According to r2SCAN+rVV10, Zn2CrS4 [Pmn21] has an atomic volume of 18 Å³/atom.
At the r2SCAN+rVV10 level, AlGeSe [R$\bar{3}$m, rhombohedral] shows a shear modulus G of 23 GPa and a Young's modulus of 57 GPa.
At the r2SCAN level, FeOs$_{2}$Ge [Fm$\bar{3}$m, cubic] shows a net spin moment of 1.0 μB/atom.
At the r2SCAN+rVV10 level, Ta$_{2}$CoS$_{6}$ [P$\bar{1}$, triclinic] shows a theoretical band gap of 0.0 eV.
At the r2SCAN level, ReK$_{2}$Cl$_{2}$F$_{4}$ [P2$_{1}$, monoclinic] shows an E$_{form}$ of -2.3 eV per atom.
According to r2SCAN, Ti$_{7}$NiN$_{8}$ [P2$_{1}$/m, monoclinic] has a bulk modulus B of 264 GPa.
At the r2SCAN level, W$_{3}$C$_{2}$ [Pm, monoclinic] shows a net spin moment of 0.0 μB/atom.
At the r2SCAN+DMFT at 600 K level, Mo$_{2}$O$_{3}$ [P2$_{1}$/m, monoclinic] shows a magnetic-ion contribution to the states at the poorer edge of the DMFT gap (0 if there is no gap or a wide band sets it) of 0.00 %.
At the r2SCAN+rVV10 level, InPt$_{4}$Te$_{7}$ [P$\bar{3}$m1, trigonal] (non-spin-polarized) shows a theoretical band gap of 0.0 eV.
According to r2SCAN+U, VBa$_{2}$O$_{4}$ [I4/mmm, tetragonal] has a maximum local magnetic moment of 0.78 μB, a magnetization of 0.00 T and an energy gain of the FM state over the most stable alternative spin configuration of -52 meV per magnetic atom.
According to r2SCAN+rVV10, Bi$_{3}$Tl$_{4}$Sb [P$\bar{4}$3m, cubic] has an E$_{form}$ of 0.2 eV per atom.
At the r2SCAN level, Au$_{2}$Cu$_{3}$Ti [P$\bar{1}$, triclinic] shows a density ρ of 12.25 g/cc, a decomposition energy ΔE$_{d}$ (compound minus competing phases) of 69 meV/atom, an E$_{coh}$ of 4.04 eV per atom and a total density of states (TDOS) at E$_{F}$ of 0.35 per eV per atom.
At the r2SCAN level, Fe$_{10}$Ni$_{7}$O$_{24}$ [P3m1, trigonal] shows a shear modulus G of 62 GPa and a Young's modulus of 166 GPa.
At the PBEsol level, PtB [P6$_{3}$/mmc, hexagonal] shows an atomic volume of 11 Å³/atom. In experiments on it, the volume is 9.91 Å³/atom (diffraction).
At the r2SCAN level, ZrTa$_{2}$O$_{8}$ [F222, orthorhombic] shows an atomic volume of 13 Å³/atom.
At the r2SCAN+U level, GaNiO$_{3}$ [P$\bar{1}$, triclinic] (remark: the magnetic order is undecided) shows a maximum local magnetic moment of 1.00 μB, a magnetization of 0.00 T and an energy gain of the FM state over the most stable alternative spin configuration of 0.0 meV per magnetic atom.
At the r2SCAN+U level, rhombohedral FeBiO$_{3}$ shows a net spin moment of 0.0 μB/atom. Experimentally, FeBiO3 (perovskite) has a saturation moment per atom of 0.01 μB (in a saturating field, 5 K, weak ferromagnetism of canted antiferromagnet, epitaxial film, SQUID magnetometry).
At the HSE06 level, GaFeCu$_{2}$S$_{4}$ [I$\bar{4}$2m, tetragonal] shows a theoretical direct gap E$_{g}$^dir of 1.44 eV and a theoretical band gap including spin-orbit coupling of 1.34 eV.
At the r2SCAN level, MoTa$_{2}$N$_{5}$ [C2/m, monoclinic] shows a density ρ of 9.01 g/cc, a decomposition energy ΔE$_{d}$ (compound minus competing phases) of 145 meV/atom, an E$_{coh}$ of 6.55 eV per atom and a total density of states (TDOS) at E$_{F}$ of 0.14 per eV per atom.
At the r2SCAN+rVV10 level, V$_{3}$Si$_{4}$O$_{10}$F$_{2}$ [C2/m, monoclinic] shows a shear modulus G of 26 GPa and a Young's modulus of 67 GPa.
At the r2SCAN+U+rVV10 level, V$_{2}$O$_{5}$ [Pnma, orthorhombic] shows a density ρ of 3.48 g/cc and a decomposition energy ΔE$_{d}$ (compound minus competing phases) of 18 meV/atom. Experiment gives V2O5 (α, Pmmn) a density of 3.4 g/cm³.
According to r2SCAN, Cr$_{3}$Ge$_{2}$Te$_{4}$ [Cm, monoclinic] has a net spin moment of 0.0 μB/atom.
At the r2SCAN level, Ti4MnGa3 [P4/mmm] shows a density ρ of 6.04 g/cc, a decomposition energy ΔE$_{d}$ (compound minus competing phases) of 65 meV/atom, an E$_{coh}$ of 4.23 eV per atom and a total density of states (TDOS) at E$_{F}$ of 0.75 per eV per atom.
At the G₀W₀@r2SCAN (with r2SCAN's spin-orbit coupling added) level, cubic ZrPbO$_{3}$ shows a theoretical minimum direct band gap (G0W0+SOC) of 3.24 eV and a theoretical offset of the smallest direct gap above the band gap in G0W0 with SOC of 0.01 eV.
According to r2SCAN+rVV10, BiSnGeO5 [C2/c] has a net spin moment of 0.0 μB/atom.
At the r2SCAN+U level, BiCoO3 [Cc] shows a density ρ of 8.57 g/cc and a decomposition energy ΔE$_{d}$ (compound minus competing phases) of 91 meV/atom.
At the r2SCAN level, Zn4SiN4 [Cmcm] shows an E$_{form}$ of -0.3 eV per atom.
At the r2SCAN level, GaCr$_{4}$GeC$_{2}$ [P6$_{3}$/mmc, hexagonal] shows a density ρ of 6.47 g/cc, a decomposition energy ΔE$_{d}$ (compound minus competing phases) of 15 meV/atom, an E$_{coh}$ of 4.55 eV per atom and a total density of states (TDOS) at E$_{F}$ of 0.37 per eV per atom.
At the r2SCAN level, Cs2SnI4Cl2 [I4/mmm] shows a net spin moment of 0.0 μB/atom.
At the r2SCAN level, Ga$_{2}$Ir$_{3}$Mn [P$\bar{3}$m1, trigonal] shows a maximum local magnetic moment of 3.83 μB, a magnetization of 0.00 T, an absolute spin polarisation at the Fermi level of 0.00 % and an energy gain of the FM state over the most stable alternative spin configuration of -33 meV per magnetic atom.
According to r2SCAN+rVV10, LaTeSO$_{6}$ [C2/m, monoclinic] has a theoretical direct gap E$_{g}$^dir of 1.73 eV.
At the r2SCAN+rVV10 level, Sn$_{2}$GeO$_{6}$ [P2$_{1}$/c, monoclinic] shows an atomic volume of 11 Å³/atom.